Calculated properties

* hexagonal La1 Pd1 Sn1 [#187]: PBEsol elastic Debye temperature 208.4 K
* tetragonal Hf1 Nb1 Ta1 [#107]: HSE06 elastic Debye temperature 257.0 K; vs measured: Hf1 Nb1 Ta1 (alloy, Im-3m): Debye temperature = 189 K (calorimetric, relaxation calorimetry)
* BeGePAs [Cc]: PBEsol elastic Debye temperature 466.5 K
* orthorhombic Ir2 Pd3 Ru1 Zn6 [#65]: PET-MAD-S 1.6 (machine-learned potential) elastic Debye temperature 308.3 K